{"compound": "Ga2Mg6La", "space_group": "P4/mmm, no. 123", "method": "r²SCAN", "volume per atom [Å^3/atom]": 22.8}
{"compound": "Ir2GdSi2", "space_group": "P4/nmm, no. 129", "method": "r²SCAN", "volume per atom [Å^3/atom]": 16.7}
{"compound": "KBaHg6", "space_group": "P-6m2", "method": "r²SCAN", "volume per atom [Å^3/atom]": 30.0}
{"compound": "CoMoP", "space_group": "Pnma, no. 62", "method": "r²SCAN", "volume per atom [Å^3/atom]": 11.9}
{"compound": "SnHf3O8", "space_group": "P-1, no. 2", "method": "r²SCAN", "volume per atom [Å^3/atom]": 11.6}
{"compound": "Ga3Zr2", "space_group": "Fdd2, no. 43", "measured": "volume 17.85 Å³/atom (diffraction)", "method": "r²SCAN", "volume per atom [Å^3/atom]": 17.9}
{"compound": "Be2Ge2SbP3", "space_group": "C2, no. 5", "method": "r²SCAN", "volume per atom [Å^3/atom]": 19.3}
{"compound": "InGaTe3", "space_group": "Cc", "method": "r²SCAN", "volume per atom [Å^3/atom]": 34.7}
{"compound": "Ge3Te2Se", "space_group": "P3m1, no. 156", "method": "r2SCAN+rVV10", "volume per atom [Å^3/atom]": 25.6}
{"compound": "inverse perovskite Sr3GeO", "space_group": "Pnma, no. 62", "measured": "volume 25.73 Å³/atom (diffraction)", "method": "r²SCAN", "volume per atom [Å^3/atom]": 25.8}
{"compound": "BaTi4O9", "space_group": "Pmmn", "method": "r²SCAN", "volume per atom [Å^3/atom]": 12.4}
{"compound": "AlNi2Er2", "space_group": "Immm, no. 71", "method": "r²SCAN", "volume per atom [Å^3/atom]": 18.0}
{"compound": "ordered Hf0.5Ti0.5Ru", "space_group": "P4/mmm, no. 123", "method": "r²SCAN", "volume per atom [Å^3/atom]": 15.7}
{"compound": "Al5Cu2Y", "space_group": "Immm, no. 71", "method": "r²SCAN", "volume per atom [Å^3/atom]": 16.7}
{"compound": "Cd3Te2S", "space_group": "Cc, no. 9", "method": "r²SCAN", "volume per atom [Å^3/atom]": 31.6}
{"compound": "Ti5Te4", "space_group": "I4/m, no. 87", "measured": "volume 21.65 Å³/atom (diffraction)", "method": "r²SCAN", "volume per atom [Å^3/atom]": 23.2}